Computed values

DFT-r2SCAN predicts that MgSiPBi (I2₁2₁2₁) has a calculated band gap of 0.6 eV. MS2 predicts that BaGaAs (P3m1) has a volume of 28 Å³/atom. SOGGA gives Mg2Sn2P3As (C2) (+1.5% biaxial strain in the (001) plane) a calculated band gap of 1.0 eV. DFT-r2SCAN gives TiGa₂Al (I4̄m2) (on the lattice of ZrGa2Al) a resistivity times mean free path, ρλ (in the basal plane) of 14.74 10⁻¹⁶ Ω m² and a resistivity times mean free path, ρλ (along c) of 17.01 10⁻¹⁶ Ω m². In the lab, unstrained Cu2GeSe3 (Cc) shows a volume of 21.48 Å³/atom (293 K, diffraction). DFT-HSE06 gives orthorhombic Cu₂GeSe₃ (Imm2) (-1% biaxial strain in the (001) plane) a volume of 22 Å³/atom. When Au3Pd (alloy, Fm-3m) is measured, the formation enthalpy is -32 kJ/mol, or -0.082 eV/atom (298 K, direct reaction calorimetry). DFT-r2SCAN gives Au₃Pd (Pmm2) a formation energy of -0.1 eV/atom. r²SCAN+rVV10 predicts that MgNbIrZn (F4̄3m) has a formation energy of -0.4 eV/atom. DFT-r2SCAN gives WInAl₂ (I4/mmm) a density of states within about 0.2 eV of the Fermi level of 0.737 states/eV per atom and a mean Fermi velocity of 2.713 10⁵ m/s.